Simulation summary

Calculations on SnS2 (R-3m) (+0.8% biaxial strain in the (0001) plane) with HSE06+D3(BJ) (remark: without LO-TO splitting) yield a maximum zone-center phonon frequency (no LO-TO splitting) of 371 cm^-1. Experimentally, unstrained SnS2 (P-3m1) has a highest zone-centre phonon of 339 cm⁻¹ (single crystal, room-temperature far-infrared reflectivity). With r2SCANh, we obtain for Pb₄SSe₂Te (R3m) (+3% (112̄0) biaxial strain) a calculated minimum direct band gap of 1.385 eV, a ΔE vs. the undeformed cell of 9.884 meV/atom and an average in-plane normal stress (+ tensile, − compressive) of 1.696 GPa. Calculations on CrB₂ (P6₃/mmc) with r2SCAN-L yield an electronic density of states near the Fermi level (within about 0.4 eV) of 0.389 states/eV per atom. Calculations on Hg₃As₂I₂ (C2/m) (P = 1 GPa) with vdW-DF2 (remark: without LO-TO splitting) yield a maximum zone-center phonon frequency (no LO-TO splitting) of 211 cm^-1.